Computed values

At the PBEsol level, CsNi12CuZn9As2 [P4/mmm] shows a calculated band gap of 0.0 eV.

At the r2SCAN level, Sn5Sb2Te8 [I4/mmm] shows a volume per atom of 33 Å³ per atom.

At the r2SCAN level, Li2TiN2 [Pmma] shows a formation energy from the elements of -1.3 eV per atom.

At the r2SCAN level, NiThN2 [P4/mmm] shows a G of 116 GPa and an E-modulus of 295 GPa.

At the r2SCAN level, Nb3Te4 [P63/m] shows a G of 39 GPa and an E-modulus of 97 GPa.

At the r2SCAN level, ScZr2Co4Ge2Si2 [Immm] shows a net magnetization of 0.0 Bohr magnetons per atom.

At the r2SCAN level, DyPdSb [Pnma] shows a crystal density of 9.83 g/cm³, an energy above the convex hull of competing phases of 99 meV atom⁻¹ and a D(EF) of 0.06 per eV per atom.

At the r2SCAN+rVV10 level, Rb2GdScO4 [Pbcn] shows a compression modulus of 97 GPa.

According to r2SCAN, Li2HgSiO4 [I-42m] has a crystal density of 5.74 g/cm³ and an atomisation energy per atom of 4.59 eV per atom.

According to PBEsol, Ba2Y2(CN2)5 [C2/m] has a formation energy from the elements of -0.8 eV per atom.

At the r2SCAN level, SrSO4 [I41/a] shows a volume per atom of 13 Å³ per atom. Measurements on SrSO4 (Pnma) find a volume of 12.79 Å³/atom (diffraction).

According to r2SCAN+rVV10, the (001) surface of BaLaNiPd [Pmmn] (no spin) has a work function of 2.1 eV.

At the r2SCAN+U level, PdWO4 [P-1] shows a calculated direct band gap of 0.71 eV.

According to r2SCAN, V2Pt [Cmcm] has a G of 64 GPa and an E-modulus of 171 GPa.

At the r2SCAN+U level, GeV2MoO10 [P-1] shows a calculated direct band gap of 2.73 eV.

According to r2SCAN+rVV10, La4C9 [R3c] has a volume per atom of 16 Å³ per atom.

At the r2SCAN level, Ti31S32 [Cm] shows a weighted surface energy of the Wulff shape of 1.03 J m⁻², a largest {hkl} Wulff area fraction of 55 %, a flatness of the crystal's equilibrium form of 2.08, an elongation of the equilibrium morphology of 1.19, a sphericity of the equilibrium crystal shape of 0.78 and a formation energy ΔEf for a 5 nm crystallite of -1.486 eV per atom.

At the r2SCAN level, Sr4Sc13Hf6In5C8O4 [I4/mmm] shows a crystal density of 6.13 g/cm³, an energy above the convex hull of competing phases of 107 meV atom⁻¹, an atomisation energy per atom of 5.75 eV per atom and a D(EF) of 0.40 per eV per atom.

According to r2SCAN, HgF2·H2O [P21/c] has a net magnetization of 0.0 Bohr magnetons per atom.

At the r2SCAN+rVV10 level, LiMg3AlTeSe4 [R-3m] shows a compression modulus of 43 GPa.

According to r2SCAN, LiSrAl2N3 [P63/mmc] has a formation energy from the elements of -1.0 eV per atom.

At the r2SCAN+rVV10 level, a (11-20)-oriented surface of LiSc6RuI12 [R-3] shows an IP of 4.9 eV.

According to r2SCAN, a neutral O vacancy in WTeO6 [R-3] (O-rich) has an energy of formation of 1.9 eV.

According to r2SCAN, BaTi10Tc8Ge2 [P4/nmm] has a crystal density of 6.93 g/cm³, an energy above the convex hull of competing phases of 12 meV atom⁻¹ and a D(EF) of 0.69 per eV per atom.

At the r2SCAN+U level, La7Ni8HfO16(O2)8 [P1] shows a G of 51 GPa and an E-modulus of 134 GPa.

According to HSE06, CuMgGa2Si3BN8 [Pc] has a volume per atom of 10 Å³ per atom.

According to r2SCAN, Ca6Cd2As2S5 [Cmmm] has a crystal density of 3.50 g/cm³, an energy above the convex hull of competing phases of 126 meV atom⁻¹ and an atomisation energy per atom of 4.11 eV per atom.

At the r2SCAN level, Zr3Al [P63/mmc] shows a compression modulus of 102 GPa.

At the r2SCAN+D4 level, Te4O9 [R-3] shows a G of 29 GPa and an E-modulus of 72 GPa.

At the r2SCAN level, Fe3Ga2 [R-3m] shows a volume per atom of 13 Å³ per atom.

According to r2SCAN, monoclinic gallium(III) selenide has a crystal density of 4.95 g/cm³, an energy above the convex hull of competing phases of -21 meV atom⁻¹ and an atomisation energy per atom of 3.36 eV per atom. Experimentally, Ga2Se3 (phase not stated) has a cohesive energy of 3.37 eV per atom (heats of formation).

At the r2SCAN level, SnGe2O6 [P42/mnm] shows an electron effective mass m* of 0.25 m₀.